Calculated properties

PdRhBa2 in R3m, No. 160, uniaxial strain ε = +1.5% along [1-100]; r2SCAN+rVV10; density of states within about 0.2 eV of the Fermi level: 0.568 states/eV per atom; mean Fermi velocity: 2.964 10⁵ m/s; energy relative to the unstrained cell: 1.238 meV/atom; uniaxial stress, positive in tension: 0.700 GPa
MoHfSi2C4 in P3m1, No. 156, (0001) biaxial strain, ε = -2%; SOGGA11; energy relative to the unstrained cell: 13.35 meV/atom; mean in-plane stress, positive in tension: -8.678 GPa
AlGa3NP3 in Pmm2, No. 25; GW (G0W0@HSE06); computed smallest direct gap: 1.862 eV
AgRhMg4 in P4/mmm, No. 123; PET-OMAD-S (machine-learned potential); volume: 17.7 Å³ per atom
HfBa2Se4 in I4/mmm, No. 139, (001) biaxial strain, ε = +0.5%; DFT-r2SCAN; energy relative to the unstrained cell: 0.549 meV/atom; mean in-plane stress, positive in tension: 0.557 GPa
hexagonal ZnS, (10-10) biaxial strain, ε = -1%; DFT-r2SCAN; volume: 19.3 Å³ per atom [measured: unstrained ZnS (P63mc): volume = 19.81 Å³/atom (diffraction)]
RhKS2 in P-3m1, No. 164; DFT-PBEsol; volume: 19.7 Å³ per atom
Hf2GaBi3 in P-4m2, at 3 GPa; DFT-PBEsol; lowest optical phonon at the zone centre (negative if imaginary): 63.14 cm⁻¹
B2AsSb in R3m, No. 160, (0001) biaxial strain, ε = +1.6%; sX-LDA; computed smallest direct gap: 1.460 eV
Al2In3P2As3 in R3m, No. 160; DFT-PBEsol (remark: without LO-TO splitting); highest zone-center phonon frequency: 426 cm⁻¹
VMgCaI6 in P312, No. 149; rVV10 (remark: doubtful); hole mass (harmonic mean over directions): 2.574 m_e
Cd4ZnS2Se3 in R3m, No. 160, (0001) biaxial strain, ε = +1%; DFT-PBEsol; computed smallest direct gap: 0.529 eV
Nb2CaBaB8 in Immm, No. 71; PET-OMat-S (machine-learned potential) (remark: without LO-TO splitting); highest zone-center phonon frequency: 756 cm⁻¹
ZnCd2BeS4 in R3m, No. 160; DD-RSH-CAM; computed smallest direct gap: 3.126 eV
InNi2 in Fd-3m, No. 227; optB88-vdW; volume: 14.1 Å³ per atom [measured: InNi2 (P63/mmc): volume = 13.56 Å³/atom (diffraction)]
WTaB2 in C2, No. 5; DFT-PBEsol; volume: 10.7 Å³ per atom
SnPb2Se2Te in P-3m1, No. 164, under biaxial strain of +4.5% in the (10-10) plane, other dimensions fixed; TM; energy relative to the unstrained cell: 37.85 meV/atom; mean in-plane stress, positive in tension: 4.153 GPa
Mo5NbTa2 in C2/m, No. 12; DFT-HSE06; volume: 16.2 Å³ per atom
Bi3In4SbS12 in Pm, No. 6; DFT-r2SCAN; mean electron effective mass: 0.43 electron masses
Cs3FrI4 in Cmmm, No. 65, constrained to the FrCs3Br4 lattice; DFT-r2SCAN (remark: without LO-TO splitting); highest zone-center phonon frequency: 98 cm⁻¹
CuNb in P6_3/mmc, No. 194; HISS; density of states within about 0.2 eV of the Fermi level: 0.284 states/eV per atom; mean Fermi velocity: 4.567 10⁵ m/s; shear modulus (Hill average): 44.51 GPa; Young's modulus (Hill average): 122.6 GPa; elastic constant C11: 208.5 GPa; elastic constant C12: 159.1 GPa
BiPb2Ba4AsSb2 in Pm, No. 6, constrained to the Ba4Hg2BiAsSb2 lattice; DFT-r2SCAN; lowest optical phonon at the zone centre (negative if imaginary): 27.57 cm⁻¹
Ga3AlN4 in P-43m; revTPSS; computed band gap: 2.21 eV [measured: Ga3AlN4 (alloy, P63mc): band gap = 3.95 eV (film, 106 nm, 300 K, spectroscopic ellipsometry)]
Ga4IrPdLa2 in Amm2, No. 38; DFT-PBEsol (remark: without LO-TO splitting); highest zone-center phonon frequency: 209 cm⁻¹